Calculated properties

At the Stillinger-Weber (force field) level, Zn$_5$CdTe$_6$ in P3m1 shows a volume of 29.3 Å³/atom. According to DFT (PBE), PtTiZr$_2$Si$_4$ in Pm ((100) biaxial strain, ε = +1%) has a volume of 16.5 Å³/atom. At the DFT (PBE) level, Al$_2$LuLaO$_6$ in P-3m1 shows an arithmetic mean of the Voigt and Reuss shear moduli of 62.76 GPa, an E$_{VRH}$ of 166.5 GPa, a C$_{11}$ of 200.2 GPa, a C$_{12}$ of 119.0 GPa and a C$_{13}$ of 141.4 GPa. At the DFT (PBE) level, TaLuSe$_4$ in P-4m2 shows a volume of 24.2 Å³/atom. At the DFT (PBE) level, PbZnTi$_4$C$_2$ in P-6m2 (-1% axial strain in the [11-20] direction) shows a unit cell dimension a of 3.146 Å, a unit-cell edge length c of 13.87 Å, a ρ of 6.856 g/cm3, a mean NN distance of 2.334 Å, a d$_{min}$(Ti–first shell) of 2.121 Å and a first-shell Ti bond distance (max.) of 2.140 Å. At the r2SCAN meta-GGA level, layered perovskite strontium orthotitanate (-1% axial strain in the [100] direction) shows a volume of 13.6 Å³/atom. In experiments on unstrained Sr2TiO4 (I4/mmm), the volume is 13.58 Å³/atom (diffraction). According to DFT (PBEsol), orthorhombic barium orthosilicate ((010)-plane biaxial strain: +1.5%, cell clamped out of plane) has an elastic strain energy of 3.452 meV atom⁻¹ and an average in-plane normal stress (+ tensile, − compressive) of 2.578 GPa. According to PBE+D3(BJ), SbVCl$_4$I$_4$ in Pmmm has a magnetic moment per atom of 0.09 Bohr magnetons per atom. According to PW91, face-centered cubic palladium has a bulk elastic modulus of 167 GPa. As measured, it has a bulk modulus of 189 GPa (isothermal). According to HSE06 hybrid DFT, ordered Si$_{0.5}$Ge$_{0.5}$ in R-3m has a calculated energy band gap of 0.98 eV. When Si0.5Ge0.5 (alloy, amorphous) is measured, the optical gap is 1.43 eV (film, hydrogenated a-Si,Ge:H, about 50 at.% Ge, magnetron sputtered, Tauc plot). At the DFT (PBEsol) level, rhombohedral lanthanum aluminate ((11-20) biaxial strain, ε = +2%) shows a volume of 11.1 Å³/atom. In experiments on unstrained LaAlO3 (R-3c), the volume is 10.85 Å³/atom (diffraction). At the SevenNet-0 (machine-learned potential) level, Sn$_4$IrLa$_2$ in Amm2 ((010) biaxial strain, ε = +1%) shows a volume of 27.5 Å³/atom.